Calculated properties

According to r²SCAN+rVV10, the (102) facet of chalcopyrite beryllium silicon nitride has a surface energy of 3.11 J/m2. At the r2SCAN level, the (110) facet of orthorhombic ordered In0.25Al0.75N [Pmn2_1] shows a surface energy of 2.14 J/m2. At the r2SCAN level, the (11-1) facet of monoclinic Ru2O5 [C2/c] shows a work function of 6.64 eV. According to r2SCAN, LaBe3H9 [P1] has a shear modulus of 22 GPa and a Young's modulus of 55 GPa. At the r2SCAN level, rhombohedral Ni3S8 [R-3] shows an energy of formation of -0.30 eV/atom. At the r²SCAN+rVV10 level, the (120) facet of orthorhombic ordered Cd0.75Zn0.25Te [Pmn2_1] shows a surface energy of 0.35 J/m2. At the HSE06+D3 level, triclinic In(SeO4)(OH) [P-1] shows a volume of 13.1 Å³/atom. At the r2SCAN level, Co2Ni2Pt5 [I4/mmm] shows a shear modulus of 100 GPa and a Young's modulus of 262 GPa. According to r2SCAN, rhombohedral ScAl6BC6 [R-3m] has a volume of 11.5 Å³/atom. According to r2SCAN, the (11-1) facet of monoclinic HfNbO3N [P2_1] has a surface energy of 1.42 J/m2. According to HSE06, orthorhombic MgIn10Se10S6 [Pnnm] has a calculated least direct gap of 0.92 eV. At the r2SCAN level, monoclinic MgZn2BeTe4 [Pc] shows a net moment of 0.00 μB/atom. According to r2SCAN, tetragonal SrTaN2 [P4/nmm] has a density of 7.77 g/cm³, a cohesive energy of 6.01 eV/atom and a states at Fermi level of 0.562 per eV per atom. At the r²SCAN+U level, rhombohedral molybdenum trioxide [R-3] shows a calculated least direct gap of 2.52 eV. In experiments on MoO3 (orthorhombic alpha-MoO3, Pnma), the smallest direct gap is 3.2 eV (nanostructure, diffuse reflectance spectroscopy). According to r2SCAN, hexagonal Hf3B4Bi [P-6m2] has a shear modulus of 117 GPa and a Young's modulus of 288 GPa. At the r²SCAN+rVV10 level, YCdAsSe [P3m1] shows a shear modulus of 23 GPa and a Young's modulus of 62 GPa.